Simulation summary

formula	symmetry	case	functional	remark	result	experiment
ordered In₀.₂₅Sc₀.₂₅Al₀.₅N	Cm	-	PBEsol	-	formation energy from the elements -1.10 eV per atom	-
Ge₂NPO	Cc	+2.4% biaxial strain in the (001) plane	PBEsol	-	maximum first-shell bond length around phosphorus 2.317 angstrom; εzz (z normal to the (001) plane) -0.417 %	-
GaInN2	P4/mmm	-	PBE	-	D_calc 7.636 g/cm3; ⟨dNN⟩ 2.257 angstrom; lattice parameter a 3.200 angstrom; lattice parameter c 4.515 angstrom; mean distance d_avg of the 6 nearest atoms from the In site 2.261 angstrom	-
InAl₂N₃	Cmc2₁	+2% biaxial strain in the (001) plane, other dimensions held	GLLB-SC	-	electron band mass 0.27 m_e	-
In₃Al₃P₅As	Pmm2	-	r2SCAN	-	hole effective mass (harmonic mean over directions) 0.298 m_e	-
PdRhCo₄Pt₂	P2/m	-	WC	doubtful: it includes the strain energy of another functional's geometry	formation energy from the elements 0.04 eV per atom	-
PbSi4C5	P3m1	-	PBE	-	formation energy from the elements 0.28 eV per atom	-
4H-ZnS	P63mc	+1.5% biaxial strain in the (0001) plane	r2SCAN	-	average volume per atom 20.0 A^3/atom	unstrained ZnS (4-layer polytype, P63mc): volume = 19.81 Å³/atom (diffraction)
CoAg	P6̄m2	spins alternating (10-11) planes	PBEsol	-	D_calc 10.11 g/cm3; ⟨dNN⟩ 2.617 angstrom	-
ordered Hg₀.₅Zn₀.₅S₀.₇₅Se₀.₂₅	Pm	on the lattice of Cd2Zn2S3Se	HSE06@PBE	-	computed Eg^dir 0.953 eV	-
In₃As₂Sb	P3m1	-1.5% uniaxial strain along [11-20]	PBEsol	-	energy relative to the unstrained structure 1.115 meV atom⁻¹; σ (uniaxial, tension positive) -0.891 GPa	-
ordered W₀.₅Mo₀.₅NF	P6̄m2	-	PBE+D3(BJ)	-	average volume per atom 12.1 A^3/atom	-
VIr₃	Pm3̄m	-	SevenNet-l3i5 (machine-learned potential)	-	average volume per atom 14.2 A^3/atom	volume = 13.85 Å³/atom (diffraction)
MgCu2CrF7	Imma	-	PBE+U	-	lattice parameter a 7.400 angstrom; b-axis lattice constant 10.79 angstrom; lattice parameter c 7.242 angstrom	-
AuSb2	Fm-3m	-	PBE	-	average volume per atom 27.6 A^3/atom	volume = 24.57 Å³/atom (diffraction)
CdZn₂S₃	P3m1	-	Stillinger-Weber (force field)	-	elastic constant C44 28.16 GPa	-